DFT results

WC-type VN (P-6m2) / PBEsol / volume 8.4 Å³/atom; vs experimental value: VN (Fm-3m): volume 8.77 Å³/atom (diffraction)
Mg2SSe (P3m1) / MS2 / calculated smallest direct gap 3.425 eV
AgCu₄NiSn₂ (R3m), at a pressure of 8 GPa / PBEsol / change in volume -5.157 %
SnSi9 (Cm) / PET-OMat-S (machine-learned potential) / shear modulus (Hill average) 52.14 GPa / Young's modulus (Hill average) 128.1 GPa / Poisson's ratio (Hill average) 0.228 / Vickers hardness (empirical estimate) 7.874 GPa / longitudinal speed of sound in a polycrystal 7.210 km/s / transverse speed of sound in a polycrystal 4.279 km/s
Bi₂YLuO₆ (P3m1) / r2SCAN+rVV10 / calculated band gap 2.56 eV
WMo₃Se₅Te₃ (P3m1) / LDA (remark: doubtful) / mean electron mass 0.71 m_e
CdIn (R-3m) / LAK (remark: doubtful: it includes the strain energy of another functional's geometry) / energy relative to the Cmmm structure -6.04 meV/atom
CaMgPt6O8 (Pm-3), +3% biaxial strain in the (110) plane, other dimensions held / PBE / mean distance to the nearest neighbour 2.141 Å / shortest distance from Ca to its first shell of neighbours 2.585 Å / longest distance from Ca to its first shell of neighbours 2.766 Å
defect chalcopyrite HgGa2Se4 (I-4), -3% biaxial strain in the (110) plane / r²SCAN / calculated band gap 1.26 eV; vs experimental value: unstrained HgGa2Se4 (I-4): band gap 1.95 eV
RbLiCd2Cl6 (P4/mmm), at 3 GPa / PBE / volume 26.4 Å³/atom
KLaHf2O6 (I-42m) / r2SCAN+D3(BJ) / lowest optical phonon at the zone centre (negative if imaginary) -82.36 cm⁻¹
BaBiO₂Br (I4mm), +2% [110] uniaxial strain, lateral dimensions fixed / PBEsol / energy relative to the unstrained cell 2.732 meV/atom / uniaxial stress, positive in tension 2.126 GPa